Computed values

compound	space group	system	functional	remark	result	experiment
IrLiS2	P-3m1	-	PET-MAD-S 1.6 (machine-learned potential)	without LO-TO splitting	highest zone-center phonon frequency 353 cm-1	-
molybdenum trioxide-II	-	+4.5% equibiaxial strain in (001), other strain components zero	rVV10	without LO-TO splitting	highest zone-center phonon frequency 984 cm-1	unstrained MoO3 (alpha, orthorhombic layered, Pnma): highest zone-centre phonon 992 cm⁻¹ (300 K, micro-Raman)
Cu3IrMg4	P4/mmm	-	WC	-	density of states within about 0.2 eV of the Fermi level 0.396 states/eV per atom	-
SnBeLi2Se4	I-4	-	r2SCAN	-	density 4.118 g/cm³; mean distance to the nearest neighbour 2.361 Å; lattice constant a 5.857 Å; lattice constant c 10.75 Å; mean distance from the Sn site to its 4 nearest neighbours 2.548 Å	-
GeSi2	Imma	-1% uniaxial strain parallel to [010]	LDA	-	theoretical band gap 0.28 eV	-
1T-titanium diselenide	-	-2.4% uniaxial strain parallel to [1-100]	HSE06+D3(BJ)	-	theoretical band gap 0.00 eV	unstrained TiSe2 (1T, normal state (1x1x1), P-3m1): band gap 0.08 eV (300 K, ARPES)
Au4V	I4/mmm	+3% equibiaxial strain in (001), other strain components zero	PBEsol	-	density of states within about 0.2 eV of the Fermi level 0.681 states/eV per atom; energy relative to the unstrained cell 31.87 meV/atom; mean in-plane stress, positive in tension 9.674 GPa	-
ordered BeTe0.5Se0.5	Cmmm	-	r²SCAN+D3(BJ)	-	mean electron effective mass 0.44 m_e	-
SnInCu2Sb2	R3m	at the lattice parameters of Au2InSnSb2	PBEsol	-	density of states within about 0.2 eV of the Fermi level 0.534 states/eV per atom	-
TaBa2O4	I4/mmm	under 2 GPa pressure	PBEsol	-	density of states within about 0.2 eV of the Fermi level 0.289 states/eV per atom	-
VKCl3	P63/mmc	-	MACE-MPA-0 (machine-learned potential)	not the ground state	lowest optical phonon at the zone centre (negative if imaginary) 11.58 cm⁻¹	-
TiTa2SiC4	P3m1	-	HSEsol	doubtful; without LO-TO splitting	highest zone-center phonon frequency 747 cm-1	-
InAgSb2	Pmm2	-	HSE06	doubtful: it relaxed to a cell whose proportions differ from the given one's by over 8%	volume 24.3 Å³/atom	-
CaSrNI	P-3m1	-	r2SCAN	-	lowest optical phonon at the zone centre (negative if imaginary) 49.30 cm⁻¹; mean electronic relative permittivity 5.105; long-wavelength refractive index (mean over directions) 2.260; birefringence (extraordinary less ordinary index) 0.009	-
AlLa3	I4/mmm	-	r2SCAN	-	volume 30.6 Å³/atom	-
HgBeS2	Pmc21	-	PET-OMAD-S (machine-learned potential)	-	lowest optical phonon at the zone centre (negative if imaginary) 30.52 cm⁻¹; mean lattice thermal conductivity at 300 K 3.745 W/(m K); mean lattice thermal conductivity at 300 K with a single isotope of each element 3.779 W/(m K)	-